At the Tersoff (force field) level, zincblende ZnO (-2.4% [110] uniaxial strain) shows an E(ε) − E(0) of 3.976 meV/atom and an axial stress under uniaxial loading (tensile positive) of -4.648 GPa.

According to DFT (PBEsol), RhPt5 (space group Cmmm, orthorhombic) ((010) plane strained biaxially by +3%) has a softest optical mode frequency at q = 0 (negative if unstable) of 101.2 1/cm.

According to PET-OMat-S (machine-learned potential), Fe5Li (space group P4/mmm, tetragonal) (remark: without LO-TO splitting) has a top zone-centre optical mode of 372 1/cm.

At the SOGGA11 level, TiAl3-type VPt3 shows a mean atomic volume of 15 Å³ per atom. Measurements on it find a volume of 14.58 Å³/atom (diffraction).

According to r2SCAN meta-GGA, MoAs2 (space group C2/m) (-0.8% biaxial strain in the (001) plane) has an a-axis length of 8.997 Å, a b-axis length of 3.299 Å, a unit-cell edge length c of 7.759 Å, a volumetric mass density of 8.113 g/cm³, a mean nearest-neighbor separation of 2.530 Å and a d_min(As–first shell) of 2.420 Å. In the lab, MoAs2 (monoclinic OsGe2-type, C2/m) shows a = 9.062, b = 3.296, c = 7.715 Å (C12/m1 setting, powder XRD, on the paper's own axes).

According to DFT (PBEsol), Ga3PAs2 (space group I-4m2, tetragonal) ((001) plane strained biaxially by +1.2%) has a softest optical mode frequency at q = 0 (negative if unstable) of 73.02 1/cm, an average lattice thermal conductivity at room temperature of 29.30 W m⁻¹ K⁻¹, a lattice thermal conductivity perpendicular to the c axis at room temperature of 32.24 W m⁻¹ K⁻¹ and a directionally averaged lattice thermal conductivity at room temperature without isotope scattering of 29.85 W m⁻¹ K⁻¹.

According to SOGGA, CrMn2Ga (space group Fm-3m, cubic) (remark: doubtful) has a Debye temperature from elastic constants of 510.0 K.

At the HSE06 hybrid DFT level, ordered Rb0.5K0.5LiSe (space group P4mm, tetragonal) ((110) plane strained biaxially by -1.5%) shows a calculated energy gap of 3.4 eV.

According to OFR2, La2NiSn (space group R3m, rhombohedral) has an enthalpy of formation of -0.5 eV per atom.

According to optB86b-vdW, Ti2Cr2C3 (space group C2/m) has an average DOS within approximately ±0.2 eV of the Fermi level of 0.677 states/eV per atom.

According to HSEsol, TiV2MoN4 (space group P3m1) has an average DOS within approximately ±0.2 eV of the Fermi level of 0.345 states/eV per atom.

At the TASK level, ordered Hg0.75Mg0.25S0.5Se0.5 (space group Cmm2, orthorhombic) shows a calculated energy gap of 1.1 eV.

According to OFR2, FeIr4 (space group R-3m) has a mean atomic volume of 14 Å³ per atom.

At the HSE06 hybrid DFT level, Nb3Ru (space group Fm-3m, cubic) (at 15 GPa) shows an average DOS within approximately ±0.2 eV of the Fermi level of 0.424 states/eV per atom and a ⟨v_F⟩ of 6.902 10⁵ m/s.

At the DFT-LDA level, MnFePt2Ni4 (space group C222) shows an average DOS within approximately ±0.4 eV of the Fermi level of 1.323 states/eV per atom, a DOS spin polarization near E_F of -11.80 % and a max. atomic spin moment m_s of 3.156 Bohr magnetons.

According to DFT (PBEsol), Ta2VSi2C5 (space group P3m1, trigonal) has a mean atomic volume of 12 Å³ per atom.

At the DFT-LDA level, SrRu3Ga2 (space group P6/mmm, hexagonal) shows an average DOS within approximately ±0.2 eV of the Fermi level of 1.626 states/eV per atom and a max. atomic spin moment m_s of 0.001 Bohr magnetons.

According to r2SCAN meta-GGA, LuCuSi (space group P63/mmc) has a mean atomic volume of 17 Å³ per atom. Measurements on it find a volume of 17.33 Å³/atom (diffraction).

According to PBEsol+U, Zr2Ti3VO2 (space group Imm2, orthorhombic) (-3.6% axial strain along [010] at fixed cross-section) has an average DOS within approximately ±0.2 eV of the Fermi level of 0.594 states/eV per atom.

At the rev-vdW-DF2 level, ordered Zr0.5Ti0.5S2 (space group P-3m1, trigonal) ((0001) plane strained biaxially by -0.75%) shows a mean atomic volume of 20 Å³ per atom.

At the r2SCAN meta-GGA level, W4Pt (space group R-3m, rhombohedral) (in the V4Pt lattice) shows a mean nearest-neighbor separation of 2.519 Å and a ⟨d_NN⟩ (W site, 14-fold coordination) of 2.770 Å.

According to r²SCAN+SOC, CaAl2PtPb (space group Fmm2) has an average DOS within approximately ±0.4 eV of the Fermi level of 0.324 states/eV per atom.

At the DD-RSH-CAM level, Sr3Sc2Ag2O5Se2 (space group I4/mmm, tetragonal) shows a calculated energy gap of 3.0 eV. In experiments on it, the band gap is 2.4 eV (polycrystal, 295 K, diffuse reflectance).

According to DFT (PBEsol), LaYO3 (space group P2/m, monoclinic) has an enthalpy of formation of -3.5 eV per atom.

At the SevenNet-l3i5 (machine-learned potential) level, MgCu5 (space group P-62m) shows a mean atomic volume of 13 Å³ per atom.

At the HSE06 hybrid DFT level, AcZn2VN4 (space group I-42m, tetragonal) (+2% axial strain along [001] at fixed cross-section) shows a calculated minimum direct energy gap of 2.763 eV.

According to r²SCAN-L, Ti6CSb2 (space group P-62m, hexagonal) (remark: doubtful: it includes the strain energy of another functional's geometry) has an enthalpy of formation of -0.5 eV per atom.

According to HSE06 hybrid DFT, TiRu5Si4 (space group P4/mmm) (remark: without LO-TO splitting) has a top zone-centre optical mode of 484 1/cm.

According to MS0, Ag2PbCl4 (space group C2/m, monoclinic) has a CBM effective mass of 0.72 m_e.

According to r2SCAN meta-GGA, ordered Cd0.6Zn0.4S0.2Te0.8 (space group Cm, monoclinic) ((010)-plane biaxial strain: -3.6%, cell clamped out of plane) (remark: without LO-TO splitting) has a top zone-centre optical mode of 316 1/cm.

According to HSEsol, ordered Ga0.6Al0.4As0.2Sb0.8 (space group Imm2, orthorhombic) (+0.75% [010] uniaxial strain) has a calculated minimum direct energy gap of 0.891 eV.

At the r2SCAN meta-GGA level, Y2CuZnP2O2 (space group P-4m2, tetragonal) (in the Y2CuZnAs2O2 lattice) (remark: without LO-TO splitting) shows a top zone-centre optical mode of 528 1/cm.